Simulation summary

We ran DFT-LDA on TiZrHfN3 (P3m1, No. 156) and found that its N(E) within ~0.2 eV of E_F is 0.353 states/eV per atom.

When tetragonal SiS2 (I-42d) is calculated with r²SCAN+D3(BJ) (remark: without LO-TO splitting), the highest phonon wavenumber at q = 0 (without LO–TO splitting) is 553 cm^-1. In experiments on SiS2 (bulk chain structure of edge-sharing tetrahedra, Ibam), the highest zone-centre phonon is 630 cm⁻¹ (Raman).

We ran GGA-PBE on NiFe7 (Im-3m, No. 229) and found that its cell parameter a is 5.697 Å, its density is 8.077 g/cm^3, its average nearest-neighbor distance ⟨d_NN⟩ is 2.467 Å, its shortest Fe–neighbor distance in the first coordination shell is 2.467 Å and its first-shell Fe bond distance (max.) is 2.467 Å.

When Bi (I41/amd) is calculated with vdW-DF, the cell volume per atom is 36.7 Å3/atom. Experiment gives Bi (R-3m) a volume of 35.39 Å³/atom (diffraction).

When ZnSnN2 (P-6m2) is calculated with PBE+D3(BJ), the density is 5.914 g/cm^3, the average nearest-neighbor distance ⟨d_NN⟩ is 1.994 Å, the cell parameter a is 3.454 Å, the unit-cell parameter c is 5.764 Å and the average nearest-neighbor distance at the 3-coordinate Sn site is 1.994 Å.

We ran GGA-PBEsol on a sheet of BiSbSeTe2 (remark: without LO-TO splitting) and found that its highest phonon wavenumber at q = 0 (without LO–TO splitting) is 178 cm^-1.

We ran PET-MAD-S 1.6 (machine-learned potential) on TiSi2C3 (P3m1, No. 156) and found that its cell volume per atom is 10.9 Å3/atom.

We ran r²SCAN+D3(BJ) on CdAuNd (P6_3/mmc, No. 194) (remark: doubtful: the run may have ended in a false, metastable or unconverged electronic or spin state) and found that its N(E) within ~0.2 eV of E_F is 0.883 states/eV per atom, its spin polarization around the Fermi energy is 28.64 % and its maximum local spin moment is 2.894 μB.